Calculated properties

Ga7Sb4As3 (R3m)
functional: PET-OMAD-S (machine-learned potential)
elastic stiffness c44: 27.67 GPa
Hill-averaged Poisson ratio: 0.257
Vickers hardness (empirical model): 4.617 GPa
longitudinal sound velocity v_l (polycrystalline): 4.135 km s⁻¹
polycrystalline transverse sound velocity: 2.363 km s⁻¹
Debye temperature derived from elastic moduli: 263.9 K

V2WC3 (P-62c)
functional: PET-OMAD-S (machine-learned potential)
elastic stiffness c44: 186.7 GPa
Hill-averaged Poisson ratio: 0.233
longitudinal sound velocity v_l (polycrystalline): 7.803 km s⁻¹
polycrystalline transverse sound velocity: 4.604 km s⁻¹
Debye temperature derived from elastic moduli: 719.3 K

CsSnI2Br perovskite (P4/mmm)
functional: PBEsol
elastic stiffness c44: 4.82 GPa
Hill-averaged Poisson ratio: 0.305
longitudinal sound velocity v_l (polycrystalline): 2.643 km s⁻¹
polycrystalline transverse sound velocity: 1.401 km s⁻¹
Debye temperature derived from elastic moduli: 132.1 K

ordered LiIn0.5Al0.5Te2 (I-4)
functional: PET-MAD-S 1.6 (machine-learned potential)
elastic stiffness c44: 18.61 GPa
Hill-averaged Poisson ratio: 0.294
longitudinal sound velocity v_l (polycrystalline): 3.147 km s⁻¹
polycrystalline transverse sound velocity: 1.698 km s⁻¹
Debye temperature derived from elastic moduli: 178.6 K

KCdSb (P4/nmm)
functional: PBEsol
elastic stiffness c44: 9.82 GPa
Hill-averaged Poisson ratio: 0.275
longitudinal sound velocity v_l (polycrystalline): 2.952 km s⁻¹
polycrystalline transverse sound velocity: 1.645 km s⁻¹
Debye temperature derived from elastic moduli: 173.3 K
observed: longitudinal speed of sound 2.688 km/s (tetragonal, ceramic, 300 K, ultrasonic echometer), transverse speed of sound 1.565 km/s (tetragonal, ceramic, 300 K, ultrasonic echometer)

YCuOSe (R3m)
functional: MACE-MPA-0 (machine-learned potential)
elastic stiffness c44: 13.04 GPa
Hill-averaged Poisson ratio: 0.377
longitudinal sound velocity v_l (polycrystalline): 4.294 km s⁻¹
polycrystalline transverse sound velocity: 1.906 km s⁻¹
Debye temperature derived from elastic moduli: 243.2 K

rock-salt indium antimonide (Fm-3m)
functional: PBEsol
elastic stiffness c44: 6.04 GPa

SnSi5 (P3m1), on the lattice of GeSi5
functional: PBE
elastic stiffness c44: 44.23 GPa
Hill-averaged Poisson ratio: 0.316
longitudinal sound velocity v_l (polycrystalline): 6.852 km s⁻¹
polycrystalline transverse sound velocity: 3.551 km s⁻¹
Debye temperature derived from elastic moduli: 429.4 K

CaZnZr2O6 (P4/mmm)
functional: rigid-ion Morse (force field)
elastic stiffness c44: 58.86 GPa
Hill-averaged Poisson ratio: 0.278
longitudinal sound velocity v_l (polycrystalline): 8.267 km s⁻¹
polycrystalline transverse sound velocity: 4.582 km s⁻¹
Debye temperature derived from elastic moduli: 630.1 K

lutetium dihydride (Fm-3m), on the lattice of LaH2
functional: r2SCAN
elastic stiffness c44: 17.51 GPa
Hill-averaged Poisson ratio: -0.173
longitudinal sound velocity v_l (polycrystalline): 2.464 km s⁻¹
polycrystalline transverse sound velocity: 1.867 km s⁻¹
Debye temperature derived from elastic moduli: 241.1 K

TaNiAl2 (I4/mmm)
functional: PET-OMat-S (machine-learned potential)
elastic stiffness c44: 33.07 GPa
Hill-averaged Poisson ratio: 0.408
longitudinal sound velocity v_l (polycrystalline): 4.627 km s⁻¹
polycrystalline transverse sound velocity: 1.827 km s⁻¹
Debye temperature derived from elastic moduli: 250.8 K

Rb6PbO5 (I4mm)
functional: MACE-MPA-0 (machine-learned potential)
elastic stiffness c44: 13.84 GPa
Hill-averaged Poisson ratio: 0.282
longitudinal sound velocity v_l (polycrystalline): 3.313 km s⁻¹
polycrystalline transverse sound velocity: 1.826 km s⁻¹
Debye temperature derived from elastic moduli: 214.7 K